First-principles data

WC-type niobium nitride, +0.75% equibiaxial strain in (0001) by DFT-LDA -> volume per atom 10.7 Å³/atom; vs observed: unstrained NbN (P-6m2): volume 10.44 Å³/atom (diffraction)
tetragonal La$_3$Si$_2$F (space group P-4m2, tetragonal) by DFT (PBEsol) -> volume per atom 26.4 Å³/atom